First-principles data

Formula & Symmetry & System & Theory & Remark & Result & measured \\
\hline
ordered TiGe0.5Si1.5(001) slab & P2/c, monoclinic & 6.4 Å film & rev-vdW-DF2 & doubtful: it includes the strain energy of another functional's geometry & surface energy γ 1.98 J/m^2 & - \\
Bi4Sb2Te9 & Cm, monoclinic & - & PBE+D3(BJ) & - & theoretical direct band gap 0.151 eV & - \\
AgCuIn4(100) slab & I422, tetragonal & 6.9 Å film & PBE+D3(BJ) & - & mean density of states in a window of roughly ±0.2 eV centred on E_F 0.436 states/eV per atom & - \\
Sc2Ni2Sn(100) slab & P4/mbm, tetragonal & 3.5 Å film & PBEsol & - & surface energy γ 1.62 J/m^2 & - \\
CsCl-type MnRh & - & - & LDA & - & net magnetization 1.97 μ_B/atom & - \\
ordered In0.6Ga0.4P0.6As0.4 & Imm2, orthorhombic & - & PBE & doubtful: the gap is so narrow that the bands may be crossed or inverted & theoretical E_g 0.14 eV & - \\
ordered Al1.5In0.5BPAs2 & C2, monoclinic & - & MACE-MPA-0+D3(BJ) (machine-learned potential) & - & V/N 19.7 Å^3/atom & - \\
ordered PtSe0.25S1.75 & - & 2D form & PBEsol & doubtful & conduction band minimum below the vacuum level 4.71 eV & - \\
antifluorite K2O & Fm-3m & - & PBEsol & - & ΔE_f -1.06 eV atom⁻¹ & formation enthalpy -361.5 kJ/mol (298 K) \\
ordered In0.5Ga0.5AlO3 & R3, rhombohedral & - & r²SCAN+D4 & - & V/N 9.7 Å^3/atom & - \\
Cs4PF & Pmn21, orthorhombic & - & PBEsol & doubtful & mean density of states in a window of roughly ±0.4 eV centred on E_F 0.311 states/eV per atom & - \\
RuIr3O8 & Cmmm, orthorhombic & - & PBEsol & - & ΔE_f -0.97 eV atom⁻¹ & - \\
Au3Ag(010) slab & C2/m, monoclinic & 5.7 Å film & MACE-MPA-0 (machine-learned potential) & - & surface energy γ 0.84 J/m^2 & - \\
boron nitride & P-6m2, hexagonal & 2D form, 3 layers & r2SCAN & - & conduction band minimum below the vacuum level 1.03 eV & BN (cubic, F-43m): electron affinity -0.3 eV \\
ordered In0.25Ga0.75Te & P3m1, trigonal & - & PBE+D3(BJ) & - & cell length a 4.135 Å; unit cell dimension c 16.73 Å & - \\
rhombohedral molybdenum disulfide & - & 2D form, 2 layers & vdW-DF2 & - & theoretical direct band gap 1.376 eV & - \\
ordered Mg0.25Zn0.75O(010) slab & Cm, monoclinic & 6.6 Å film & PBE & - & conduction band minimum below the vacuum level 4.14 eV & - \\
rock-salt SnTe & Fm-3m & (001) surface, 15.7 Å film & r2SCAN & doubtful: the k-points may have missed a band edge, or a crossing of bands & ionization potential (IP) 4.23 eV & - \\
RuGe & Pm-3m, cubic & Au at the Ru position, 1 in 16 & r2SCAN & - & cell length a 3.030 Å; average bond length at the dopant site (8 nearest neighbors) 2.714 Å; per-atom volume change ΔV/V_0 1.735 % & - \\
Mg2SnBr6 & - & 2D form & PBE & - & ionization potential (IP) 6.43 eV & - \\
CaGa2P2(11-20) slab & P63/mmc, hexagonal & 5.8 Å film & PBE+D3 & doubtful: it includes the strain energy of another functional's geometry & surface energy γ 1.12 J/m^2 & - \\
full-Heusler Co2ZrGa & Fm-3m, cubic & - & PBEsol & - & cell length a 5.977 Å; mass density 8.673 g/cm^3; mean nearest-neighbor separation 2.588 Å; minimum interatomic distance 2.588 Å & - \\
Ru2RhNiAl4 & Pmm2, orthorhombic & neutral Ni-on-Al antisite (next to 6 Al, 2 Rh and 6 Ru), 32-atom cell, from the pure elements & PBEsol & - & E_form 2.14 eV & - \\
B2 MnZn & Pm-3m, cubic & Ga at the Zn position, 1 in 16 & PBE & - & cell length a 3.021 Å; average bond length at the dopant site (8 nearest neighbors) 2.616 Å; per-atom volume change ΔV/V_0 0.273 % & - \\
ordered Sn0.25Ge0.75 & P3m1, trigonal & P at the Ge position (site 3 of 9), 1 in 27 & PET-OMat-S (machine-learned potential) & - & substitution energy 0.29 eV & - \\
CoPdNiSi6 & P3m1 & Pt substituting for Ni, 1 in 4 & r2SCAN & - & mean density of states in a window of roughly ±0.4 eV centred on E_F 0.170 states/eV per atom & - \\
SrCu2S2 & I4/mmm, tetragonal & As at the S position, 1 in 10 & PBEsol & - & substitution energy 1.72 eV & - \\
Hf2TaC3(001) slab & I4/mmm, tetragonal & 20.6 Å film & PBEsol & - & work function φ 3.55 eV & - \\
ceria (CeO2) & - & (111) slab, 9.5 Å film & PBE+D3(BJ) & - & theoretical direct band gap 1.926 eV & bulk CeO2 (cubic fluorite, Fm-3m): smallest direct gap 3.27 eV (powder, UV-vis absorption) \\
Ge2CrMoTe6 & - & 2D form & PBE & - & net magnetization 0.60 μ_B/atom & - \\
Cr4SO3Br4 & - & 2D form & rev-vdW-DF2 & - & net magnetization 1.00 μ_B/atom & - \\
zinc germanium nitride(11-20) slab & P3m1, trigonal & 8.0 Å film & PBEsol & - & conduction band minimum below the vacuum level 5.22 eV & - \\